DFT results

Experiment gives ZrMo2 (Fd-3m) at ambient pressure a volume of 18.15 Å³/atom (diffraction). DFT (PBEsol) predicts that C15 ZrMo2 [Fd-3m] (at 5 GPa) has a cell volume per atom of 17.4 A^3/atom.